First-principles data

ordered Ga0.5Al0.5Se [#62], lattice fixed to that of GaAlTe2; DFT (r2SCAN); mean distance to the nearest neighbour: 2.557 Å; mean distance from the Se site to its first shell of neighbours: 2.610 Å
Pt4Cu [I4/mmm]; PET-OMat-S (machine-learned potential); formation energy: -0.06 eV/atom
TiAl5Mo3Ni3 [#35]; DFT (PBEsol) (remark: doubtful: the cell and its end members may not have kept one structure); energy of mixing from Ti2MoNi and Al2MoNi in the P4/mmm structure: -9.186 meV/atom
CaSnO3 [#74]; DFT (PBEsol); volume: 12.6 Å³/atom; vs observed: CaSnO3 (Pm-3m): volume 10.97 Å³/atom (diffraction)
CuGaAl [#129]; PET-MAD-S 1.6 (machine-learned potential); elastic constant C44: 64.05 GPa; Poisson's ratio (Hill average): 0.267; longitudinal speed of sound in a polycrystal: 5.420 km/s; transverse speed of sound in a polycrystal: 3.057 km/s; elastic Debye temperature: 402.6 K
W3Ti [Fm-3m]; DFT (r2SCAN); mean Fermi velocity: 5.868 10⁵ m/s; Drude plasma energy (mean over directions): 7.463 eV; resistivity times mean free path, ρλ (mean over directions): 6.338 10⁻¹⁶ Ω m²
ordered Sr0.5Ca0.5Au [#225]; hybrid DFT (HSE06); lowest optical phonon at the zone centre (negative if imaginary): 41.75 cm⁻¹
Ba2CaPbTe4 [#10]; DFT (r2SCAN) (remark: without LO-TO splitting); highest zone-center phonon frequency: 163 cm-1
HgGaBr4 [P-1], at 4.5 GPa; rVV10 (remark: without LO-TO splitting); highest zone-center phonon frequency: 285 cm-1
Zr2IrNi3 [#166]; DFT (r2SCAN) (remark: without LO-TO splitting); highest zone-center phonon frequency: 325 cm-1
HfTaO4 [#109], lattice fixed to that of HfVO4; DFT (r2SCAN); density of states within about 0.4 eV of the Fermi level: 0.438 states/eV per atom
ordered HgS0.4Se0.6 [#160]; BLYP+D3; formation energy: -0.38 eV/atom